DFT results

Calculations on Sc3Se2S (Cmcm) with DFT-PBEsol yield an average volume per atom of 19 Å³/atom.
Calculations on Ag2HgGeSe2Te2 (Fmm2) with DFT (LDA) (remark: without LO-TO splitting) yield a highest Γ-point phonon frequency of 239 1/cm.
Calculations on Mn4FeNi3 (Fmm2) with MACE-MPA-0 (machine-learned potential) yield a compression modulus of 123 GPa.
Calculations on BaRuP (P4/nmm) with DFT-PBEsol yield an average volume per atom of 26 Å³/atom.
Calculations on Nb4ZnAlC2 (P-6m2) with HSEsol yield an average volume per atom of 14 Å³/atom.
With DFT (LDA), we obtain for Ag3PS4 (I-42m) (remark: doubtful) a hole eff. mass (directional harmonic avg.) of 0.686 m_e.
With DFT-r2SCAN, we obtain for ZrVSi (P4/nmm) an intrinsic resistivity at 300 K of 18 μΩ-cm.
With DFT-r2SCAN, we obtain for NbNi3 (Pm-3n) a ΔHf of -0.2 eV atom⁻¹. In the lab, NbNi3 (δ) shows a formation enthalpy of -130 kJ/mol.
With TPSS, we obtain for Li2MgGeSe3S (P1) a ΔHf of -1.0 eV atom⁻¹.
Calculations on IrRhZnGa (F-43m) with optB86b-vdW yield a density of electronic states g(E) within roughly 0.2 eV on either side of the Fermi level of 0.256 states/eV per atom, a ⟨vF⟩ of 8.817 10⁵ m/s, a GH of 93.97 GPa, an aggregate Young's modulus Y (VRH) of 246.3 GPa, a c11 of 318.1 GPa and a c12 of 165.8 GPa.
Calculations on SrCa4CdTe6 (C2/m) with DFT-r2SCAN yield a lowest zone-centre optic mode frequency (negative when imaginary) of 36.69 1/cm.
Calculations on KLiPdF6 (P312) with DFT-r2SCAN yield a static k value of 5.
Calculations on NbW3 (Immm) with DFT-PBEsol yield an intrinsic resistivity at 300 K of 4 μΩ-cm.
With rev-vdW-DF2, we obtain for Sr2Pt2Al (Immm) a ΔHf of -0.9 eV atom⁻¹.
With PET-OMAD-S (machine-learned potential), we obtain for KH2N (P21/m) an average volume per atom of 13 Å³/atom. As measured, it has a volume of 13.86 Å³/atom (diffraction).
With DFT-r2SCAN, we obtain for Au2HgGeTeSSe2 (P1) (remark: doubtful: it relaxed to a cell whose proportions differ from the given one's by over 8%) an average volume per atom of 27 Å³/atom.
Calculations on TeSe2 (C2) with DFT-r2SCAN yield a calculated band gap of 0.8 eV.
Calculations on BaCuInSi2 (I-4m2) with MS-B86bl yield a density of electronic states g(E) within roughly 0.2 eV on either side of the Fermi level of 0.193 states/eV per atom.
With HSE03, we obtain for KCuSe (Cmcm) (at the lattice parameters of KCuS) a calculated band gap of 2.5 eV.
Calculations on In3Al2SbTe6 (C2/m) with DFT-PBEsol (remark: without LO-TO splitting) yield a highest Γ-point phonon frequency of 226 1/cm.
Calculations on HgSb2S2Cl2 (C2/m) (at the lattice parameters of HgSb2Se2Cl2) with DD-r2SCANH yield a calculated band gap of 2.0 eV.
Calculations on HfZrMoAu (F-43m) with DFT-PBEsol yield a Debye temperature (elastic) of 263.6 K.
Calculations on AuGaTe2 (I-42d) with DFT-HSE06 yield an average volume per atom of 30 Å³/atom.
Calculations on TiIn (P4/mmm) with DFT-r2SCAN yield a compression modulus of 107 GPa.
Calculations on ordered Ga0.25Al0.75As0.5Sb0.5 (P3m1) (shear strain of +3.38% between the [0001] and [11-20] directions) with DFT-r2SCAN yield an average nearest-neighbor distance of 2.518 Å, a distance from aluminum to the closest atom in its first coordination shell of 2.472 Å and a maximum first-shell Al–neighbour separation r_max of 2.670 Å.
With DFT-PBEsol, we obtain for V4TiO8 (C2/m) (remark: not the ground state) an average volume per atom of 10 Å³/atom.
Calculations on CaN2Cl2 (C2/m) with vdW-DF3-opt2 yield a lowest zone-centre optic mode frequency (negative when imaginary) of 34.77 1/cm.
With DFT (LDA), we obtain for Ti2NbV2Fe (C2/m) (ε_biax = -3% in the (100) plane) a calculated band gap of 0.0 eV.
With DFT-PBEsol, we obtain for CTiV (P-3m1) (2:2 superlattice) an average volume per atom of 12 Å³/atom.
With DFT-HSE06, we obtain for Ti2CN (Pnnm) a density of electronic states g(E) within roughly 0.2 eV on either side of the Fermi level of 0.249 states/eV per atom.
Calculations on Ti2Ta3 (C2/m) with DFT-PBEsol (remark: without LO-TO splitting) yield a highest Γ-point phonon frequency of 206 1/cm.
With DFT-HSE06, we obtain for KVOBr3Cl (P1) a calculated direct band gap of 2.052 eV.